Calculated properties

Calculations on monoclinic CaLaMnNbO$_6$ in #4 with r2SCAN+U yield a volume per atom of 13 A^3/atom. With r²SCAN, we obtain for cubic MgPt$_7$ in #225 a volume per atom of 15 A^3/atom. With r²SCAN, we obtain for hexagonal GaHf$_3$N$_2$ in #194 a volume per atom of 14 A^3/atom. With r²SCAN, we obtain for tetragonal LiAgGa$_2$Te$_4$ in #82 a volume per atom of 30 A^3/atom. With r2SCAN+rVV10, we obtain for monoclinic Na$_3$BiMg$_2$O$_6$ in #12 a volume per atom of 11 A^3/atom. With r²SCAN, we obtain for anti-NiAs-type RhB a volume per atom of 10 A^3/atom. With r²SCAN, we obtain for CaMn2Ge2 in I4/mmm a volume per atom of 19 A^3/atom. As measured, it has a volume of 18.92 Å³/atom (diffraction). With PBEsol, we obtain for orthorhombic Bi$_{24}$Nb$_2$O$_{41}$ in #16 a volume per atom of 16 A^3/atom. With r²SCAN, we obtain for Y5AsS4 in Immm a volume per atom of 22 A^3/atom. With r2SCAN+U, we obtain for cubic ZnMnFe$_4$O$_8$ in #216 a volume per atom of 11 A^3/atom. With r2SCAN+rVV10, we obtain for VS2Br2 in P-1 a volume per atom of 23 A^3/atom. With r²SCAN, we obtain for monoclinic Zr$_4$AsTe$_5$ in #12 a volume per atom of 29 A^3/atom. Calculations on Sr2ZnWO6 in I4/m with r²SCAN yield a volume per atom of 12 A^3/atom. Measurements on Sr2ZnWO6 (Fm-3m) find a volume of 12.59 Å³/atom (diffraction). With r²SCAN, we obtain for Cd$_3$Al$_2$Ge$_3$O$_{12}$ garnet a volume per atom of 11 A^3/atom. Calculations on tetragonal CdBeSe$_2$ in #122 with r²SCAN yield a volume per atom of 22 A^3/atom. With r2SCAN+rVV10, we obtain for monoclinic BaBi$_2$ in #11 a volume per atom of 37 A^3/atom.